Simulation summary

In the lab, MgNi3C (Pm-3m) shows a Debye temperature of 280 K (cubic anti-perovskite). We ran OFR2 on cubic antiperovskite MgNi3C and found that its speed of sound for longitudinal waves is 6.48 km s⁻¹, its speed of sound (shear) is 2.93 km s⁻¹ and its Debye temperature θD is 430 K.

In experiments on MgWO4 (P2/c), the bulk modulus is 144 GPa (single crystal, high-pressure single-crystal diffraction of Macavei and Schulz). We ran revPBE, under hydrostatic pressure on wolframite-type MgWO4 (P2/c, monoclinic) and found that its B0 is 119 GPa.

We ran r2SCAN+D4 on LaRh (Cmcm, orthorhombic) and found that its a is 3.957 Å, its cell parameter along the b axis is 11.422 Å and its length of lattice vector c is 4.126 Å.

We ran r2SCAN+D3 on α-Ca and found that its magnetic moment per atom is 0.00 μ_B/atom.

We ran PBE on CoBr2 (P-3m1, trigonal) and found that its ε(0) is 8.4.

When Mg4Nb2O9 (P-3c1) is calculated with PBE+D3, the calculated Eg^dir is 3.68 eV.

When K2CuNbS4 (Fddd) (on the r2SCAN+rVV10 structure) is calculated with CAM-B3LYP, the calculated Eg^dir is 6.00 eV.

As measured, Li2O (Fm-3m) has a = 4.628 Å (antifluorite). We ran PBE+D3 on Li2O (Fm-3m) and found that its a is 4.524 Å.

When orthorhombic NaBF4 is calculated with HSE06, the calculated Eg^dir is 10.46 eV.

When Be (P63/mmc) is calculated with PBE (remark: without LO-TO splitting), the highest Γ-point phonon frequency is 689 cm⁻¹.

When Ruddlesden-Popper Sr2TiO4 (I4/mmm, tetragonal) (geometry: r2SCAN) is calculated with r2SCANh, the calculated Eg^dir is 3.43 eV.

In experiments on GeS (Pnma), the smallest direct gap is 1.6 eV (single crystal, room-temperature absorption). When orthorhombic GeS (Pnma) (on the r2SCAN+rVV10 structure) is calculated with DD-r2SCANH with spin-orbit coupling, the calculated Eg^dir is 1.74 eV.